Simulation summary

| formula | space group | system | experimental value | method | remark | result |
|---|---|---|---|---|---|---|
| W3TiSi5 (tungsten titanium silicide) | Cm, #8 | - | - | optB88-vdW | - | electronic density of states near the Fermi level (within about 0.2 eV) 0.374 states/eV per atom |
| SrLi4CTe | R3m | - | - | rSCAN | - | V/N 18 Å³/atom |
| Pd2NiSb | Pmma | - | - | DFT-PBE | - | net spin moment 0.0 μB/atom |
| cubic barium titanate | Pm-3m, #221 | +1.12% shear strain between [001] and [110] | - | PET-MAD-S 1.6 (machine-learned potential) | - | strain energy 0.652 meV atom⁻¹; σ_shear 1.436 GPa |
| In2Fe2CSe | P4mm, #99 | -1.6% biaxial strain in the (001) plane | - | PET-OMat-S (machine-learned potential) | - | strain energy 5.644 meV atom⁻¹; average in-plane normal stress (+ tensile, − compressive) -3.082 GPa |
| Pb2SSe | P4/mmm, #123 | +1.2% biaxial strain in the (110) plane | unstrained PbS0.5Se0.5 (alloy, Fm-3m): band gap 0.33 eV (300 K) | DFT (LDA) | - | calculated lowest direct band-gap energy E_dir 0.168 eV |
| MnI2 | - | sheet, on the lattice of MgI2 | - | hybrid DFT (HSE06) | - | largest on-site spin moment 4.534 Bohr magnetons |
| CuAgCl2 (copper silver chloride) | P-4m2, #115 | - | - | PBE+D4 | doubtful: the gap is so narrow that the bands may be crossed or inverted | calculated band gap 0.1 eV |
| tantalum pentoxide | Cmmm, #65 | +4.5% uniaxial strain along [100] | - | DFT-PBEsol | - | hole conductivity effective mass (directional harmonic mean) 2.323 m_e; strain energy 21.99 meV atom⁻¹; uniaxial stress (+ tensile, − compressive) 11.59 GPa |
| TaNb3Bi4 | Pmm2 | - | - | DFT-PBE | - | electronic density of states near the Fermi level (within about 0.2 eV) 0.308 states/eV per atom |
| GaSbSe3 | - | sheet | - | DFT-PBEsol | without LO-TO splitting | highest optical phonon frequency at Γ 233 1/cm |
| YAlN2 (yttrium aluminum nitride) | R-3m, #166 | - | - | PET-MAD-S 1.6 (machine-learned potential) | - | K0 187 GPa |
| Cu2FeSnS4 | I-42m | - | - | DFT (r2SCAN) | - | electronic density of states near the Fermi level (within about 0.2 eV) 0.075 states/eV per atom; near-EF spin polarization -59.29 %; largest on-site spin moment 3.243 Bohr magnetons |
| intermetallic NaSn3 | Pm-3m, #221 | -2.4% uniaxial strain along [001] | - | DFT-PBEsol | without LO-TO splitting | highest optical phonon frequency at Γ 174 1/cm |
| InGa3N4 | Pc | - | - | DFT-PBE | - | V/N 13 Å³/atom |
| VCl (vanadium chloride) | Fm-3m, #225 | - | - | SCAN | not the ground state | formation enthalpy -0.3 eV per atom |
| LiZn4PBi2 | P4/mmm, #123 | - | - | PET-OMat-S (machine-learned potential) | - | V/N 28 Å³/atom |
| CaZn2P2 (calcium zinc phosphide) | P-3m1, #164 | +1.5% biaxial strain in the (11-20) plane, other dimensions held | - | GLLB-SC | - | me* 0.32 m_e |
| AgInClBr | Amm2, #38 | -1.5% uniaxial strain along [100], other dimensions held | - | rev-vdW-DF2 | doubtful | hole conductivity effective mass (directional harmonic mean) 0.797 m_e |
| VWN2 (vanadium tungsten nitride) | P-6m2, #187 | - | - | DFT-PBEsol | - | electronic density of states near the Fermi level (within about 0.2 eV) 0.465 states/eV per atom; mean carrier speed at the Fermi energy 4.507 10⁵ m/s |
| wurtzite lithium fluoride | P6_3mc, #186 | - | LiF (Fm-3m): band gap 14.4 eV | hybrid DFT (HSE06) | - | calculated band gap 10.2 eV |
| Pr2Ni17B3 (praseodymium nickel boride) | R-3m, #166 | - | - | DFT-PBE | - | cell parameter a 8.727 Å; cell parameter along the c axis 12.21 Å |
| CsCl-type AlRu | - | - | density 7.95 g/cm³ (B2), a = 2.992 Å (diffraction) | DFT-PBEsol | - | D_calc 8.038 g/cm3; average nearest-neighbour interatomic distance 2.580 Å; cell parameter a 2.980 Å; mean distance d_avg of the 8 nearest atoms from the Al site 2.580 Å |
| 2H-WTe2 | P63/mmc | - | - | r2SCAN+rVV10 | - | K0 40 GPa |